Simulation summary

crystal & symmetry & system & experiment & method & computed band gap [eV] \\
\hline
zirconium(IV) silicate & R3̄m & - & ZrSiO4 (I41/amd): band gap 7.1 eV (estimate from synchrotron-excited luminescence spectra) & SCAN & 4.3 \\
AuAgSn2 & Pmma & on the lattice of AuCuSn2 & - & AM05 & 0.0 \\